DFT results

Crystal & Space group & measured & Theory & Result \\
\hline
Ca2CuCoO4 & P4/mmm & - & r²SCAN+U & net magnetic moment 0.00 μB/atom \\
Sr$_4$KO$_4$F & I4/m & - & HSEsol & calculated least direct gap 5.09 eV; density 4.61 g/cm³ \\
nickeline (nickel arsenide) & P6$_3$/mmc & - & GGA-PBE & bulk modulus 135 GPa \\
Cd2P3Cl & C2/c & Cd2P3Cl (Cc): volume 22.13 Å³/atom (diffraction) & r²SCANh & volume 22.6 Å³/atom \\
UYS$_2$ & R$\bar{3}$m & - & r2SCAN meta-GGA & formation energy -2.01 eV/atom \\
TlBa2BiTe4 & C2/m & - & r2SCAN meta-GGA & volume 39.8 Å³/atom \\
La2ZnNiO6 & R-3 & - & r²SCAN+U & volume 11.5 Å³/atom \\
Sn$_3$Pt$_2$Sr$_3$ & P$\bar{6}$2m & - & r2SCAN meta-GGA & formation energy -0.76 eV/atom \\